{"compound": "barium chromate", "space_group": "I4_1/a", "method": "CHGNet 0.3.0 (machine-learned potential)", "V/N [A^3/atom]": 16.6, "measured": "BaCrO4 (Pnma): volume = 15.38 Å³/atom (diffraction)"}
{"compound": "ZnCuSn2O6", "space_group": "R3", "method": "MACE-MPA-0 (machine-learned potential)", "C44 [GPa]": 43.38, "Poisson's ratio (Hill)": 0.371, "longitudinal wave velocity of the polycrystalline aggregate [km/s]": 5.963, "transverse elastic wave velocity in the polycrystal [km/s]": 2.703, "Debye characteristic temperature from elastic data [K]": 400.3}
{"compound": "ScGaAl2N4", "space_group": "C2/m", "method": "PBEsol", "hole effective mass (harmonic mean over directions) [m_e]": 0.513}
{"compound": "C2H6N10S2", "space_group": "P-1", "system": "+1% biaxial strain in the (001) plane", "method": "rVV10", "V/N [A^3/atom]": 10.8}
{"compound": "Ti3MoSi4", "space_group": "Pmmm", "system": "(001) biaxial strain, ε = +3%", "method": "r2SCAN", "average DOS within approximately ±0.2 eV of the Fermi level [states/eV per atom]": 0.543, "E_strained − E_unstrained [meV/atom]": 13.41, "half-trace of the in-plane stress tensor (compression negative) [GPa]": 5.276}
{"compound": "TaW2Ga", "space_group": "Ama2", "system": "constrained to the TaW2Sn lattice", "method": "SCAN", "theoretical bandgap energy [eV]": 0.00}
{"compound": "4H-silicon", "method": "PBEsol", "Debye characteristic temperature from elastic data [K]": 621.4, "measured": "Si (diamond, Fd-3m): Debye temperature = 640 K (300 K)"}
{"compound": "Ta5Nb4", "space_group": "Fmmm", "system": "-1.5% uniaxial strain along [010]", "method": "PBEsol", "V/N [A^3/atom]": 17.5}
{"compound": "MgCrCo2B4", "space_group": "Pmmm", "method": "HSE06", "theoretical bandgap energy [eV]": 0.00}
{"compound": "Zn2Ge3", "space_group": "C2/m", "method": "HSE06", "enthalpy of formation [eV/atom]": 0.28}
{"compound": "MnIr3Al2", "space_group": "P-3m1", "system": "parallel magnetic moments", "method": "r2SCAN", "V/N [A^3/atom]": 13.6}
{"compound": "W4IrRh3", "space_group": "Fmm2", "method": "r2SCAN", "density ρ [g/cm^3]": 17.39, "mean nearest-neighbor separation [Å]": 2.713, "unit-cell parameter a [Å]": 5.505, "b-axis lattice constant [Å]": 8.890, "lattice parameter c [Å]": 9.648, "⟨d_NN⟩ (Rh site, 12-fold coordination) [Å]": 2.755}
{"compound": "Co5Pd3", "space_group": "Pmm2", "method": "PET-OMat-S (machine-learned potential)", "V/N [A^3/atom]": 12.7}
{"compound": "Sc2MnAuC", "space_group": "P4/mmm", "method": "r2SCAN", "remark": "not the ground state", "theoretical bandgap energy [eV]": 0.00}
{"compound": "Ca2MoO5", "space_group": "C2", "method": "PBEsol", "theoretical bandgap energy [eV]": 2.96}
{"compound": "C4H6N2O4", "space_group": "P-1", "system": "at 1 gigapascals", "method": "HSE06+D3(BJ)", "theoretical E_g^dir [eV]": 4.763, "hole effective mass (harmonic mean over directions) [m_e]": 4.037}
{"compound": "IrNi4CuAl4", "space_group": "Cm", "system": "(100) biaxial strain, ε = -3%", "method": "PET-OMat-S (machine-learned potential)", "V/N [A^3/atom]": 11.9}
{"compound": "InAuSb", "space_group": "F-43m", "method": "OFR2", "enthalpy of formation [eV/atom]": -0.07}
{"compound": "silver arsenate", "space_group": "P-43n", "system": "at 6 gigapascals", "method": "SG4", "V/N [A^3/atom]": 13.4, "measured": "Ag3AsO4 (P-43n) at ambient pressure: volume = 14.31 Å³/atom (diffraction)"}
{"compound": "Mn4NiAl5", "space_group": "P4/mmm", "system": "(100) biaxial strain, ε = +2%", "method": "PBEsol", "V/N [A^3/atom]": 12.8}
{"compound": "ScCd2Zn", "space_group": "Fm-3m", "method": "PBEsol", "enthalpy of formation [eV/atom]": -0.19}
{"compound": "Rh8Fe", "space_group": "I4/mmm", "method": "SevenNet-l3i5 (machine-learned potential)", "C44 [GPa]": 148.8, "Poisson's ratio (Hill)": 0.331, "longitudinal wave velocity of the polycrystalline aggregate [km/s]": 5.758, "transverse elastic wave velocity in the polycrystal [km/s]": 2.895, "Debye characteristic temperature from elastic data [K]": 401.8}
{"compound": "ScSbTe", "space_group": "P4/nmm", "method": "r2SCAN", "bulk modulus B_0 [GPa]": 68}
{"compound": "Hf5Te6Se2", "space_group": "C2/m", "method": "PBEsol", "average DOS within approximately ±0.4 eV of the Fermi level [states/eV per atom]": 0.467}
{"compound": "vanadium(III) bromide", "space_group": "C2/m", "system": "magnetic ordering: ferromagnetic", "method": "sX-LDA", "maximum atom-resolved spin moment [μ_B]": 2.070}
{"compound": "BaAgPO4", "space_group": "P-42c", "method": "TASK", "threshold energy for strong absorption (10 per micrometer) [eV]": 7.505, "reflectance at 589 nm [%]": 4.624, "n at 589 nm": 1.548, "imaginary refractive index (589 nm)": 0.000, "n at 193 nm": 1.649, "imaginary refractive index (193 nm)": 0.031}
{"compound": "TlVF8", "space_group": "Amm2", "system": "under uniaxial strain of +2% in the [001] direction, other dimensions fixed", "method": "r2SCAN", "electron effective mass [m_e]": 0.55}
{"compound": "RbTlAg2Te2", "space_group": "P-3m1", "system": "P-3m1 order with 62% unlike pairs", "method": "PBEsol", "enthalpy of formation [eV/atom]": -0.37}
{"compound": "LuSeCl", "space_group": "Pmmn", "method": "MS2", "remark": "doubtful", "electron effective mass [m_e]": 1.53}
{"compound": "Y4Pt4Ga", "space_group": "C2/m", "method": "r2SCAN", "average first-shell bond length around the Pt site [Å]": 2.929}
{"compound": "orthorhombic beryllium silicon nitride", "space_group": "Pna2_1", "method": "HSE06@PBE", "theoretical E_g^dir [eV]": 6.681}
{"compound": "chromium disulfide", "space_group": "Pa-3", "method": "LDA", "remark": "doubtful: it includes the strain energy of another functional's geometry", "ΔE vs. 1T structure [meV/atom]": -9.52}